Simulation summary

When alpha-dirhodium trioxide (biaxially strained by -0.8% in the (0001) plane) is calculated with r2SCAN meta-GGA (remark: without LO-TO splitting), the highest zone-center phonon frequency is 635 cm-1.
When fluorite-type gold dialuminide (uniaxially strained by -1.5% along [001]) is calculated with EAM (force field) (remark: without LO-TO splitting), the highest zone-center phonon frequency is 198 cm-1.
As measured, unstrained GaAs (F-43m) has a highest zone-centre phonon of 269.1 cm⁻¹ (polycrystal, 295 K, micro-Raman). When GaAs (gallium monoarsenide) ([110] axis strained by +1.6%, remaining dimensions unchanged) is calculated with DFT (PBE) (remark: without LO-TO splitting), the highest zone-center phonon frequency is 246 cm-1.
We ran MACE-MPA-0 (machine-learned potential) on MgInAlO4 (R3m) (remark: without LO-TO splitting) and found that its highest zone-center phonon frequency is 670 cm-1.
We ran DFT (PBE) on Mn3RhN (Pm-3m) (at 12 GPa) (remark: without LO-TO splitting) and found that its highest zone-center phonon frequency is 613 cm-1.
We ran r2SCAN meta-GGA on CaCd2P2 (P-3m1) (on the lattice of CaCd2As2) (remark: without LO-TO splitting) and found that its highest zone-center phonon frequency is 235 cm-1.
Experimentally, MoSe2 (2H, P63/mmc) has a highest zone-centre phonon of 353 cm⁻¹ (few layers, film, 2 layers, 300 K, confocal Raman). When 3R-MoSe2 (R3m) (+0.75% biaxial strain in the (0001) plane) is calculated with rev-vdW-DF2 (remark: without LO-TO splitting), the highest zone-center phonon frequency is 336 cm-1.
When HfN (P63/mmc) (+3.6% uniaxial strain along [0001]) is calculated with DFT (PBEsol) (remark: without LO-TO splitting), the highest zone-center phonon frequency is 608 cm-1.
When Sn2SSe (P4/mmm) is calculated with PET-OMat-S (machine-learned potential) (remark: without LO-TO splitting), the highest zone-center phonon frequency is 98 cm-1.
When NiSiAs (F-43m) is calculated with DFT (PBE) (remark: without LO-TO splitting), the highest zone-center phonon frequency is 215 cm-1.
When VSiC2 (P63mc) is calculated with DFT (PBE) (remark: without LO-TO splitting), the highest zone-center phonon frequency is 753 cm-1.
We ran SevenNet-0+D3(BJ) (machine-learned potential) on Cu2Nb4O11 (C2/m) (remark: without LO-TO splitting) and found that its highest zone-center phonon frequency is 844 cm-1.